Simulation summary

formula; space group; system; theory; remark; top zone-centre optical mode [1/cm]; measured
α-Si3N4; -; -; DFT (PBEsol); without LO-TO splitting; 1014; highest zone-centre phonon = 1034 cm⁻¹ (powder, Raman spectroscopy at room temperature)
InSc2N3; Immm; -; DFT (PBE); without LO-TO splitting; 532; -
InGaS3; R3c; -; SevenNet-0 (machine-learned potential); without LO-TO splitting; 330; -
Rb2LiBiCl6; P4/mmm; -; DFT (PBE); without LO-TO splitting; 255; -
A15 Ti3Ir; -; uniaxial [111] strain of -0.8%; PET-MAD-S 1.6 (machine-learned potential); without LO-TO splitting; 314; -
SnSi5; C2/m; -; PET-OMat-S (machine-learned potential); without LO-TO splitting; 491; -
TaAl; P-6m2; -; DFT (r2SCAN); without LO-TO splitting; 337; -
wurtzite BAs; P63mc; -; GFN1-xTB (tight binding); without LO-TO splitting; 709; BAs (zinc blende, F-43m): highest zone-centre phonon = 697.7 cm⁻¹ (single crystal, Raman spectroscopy)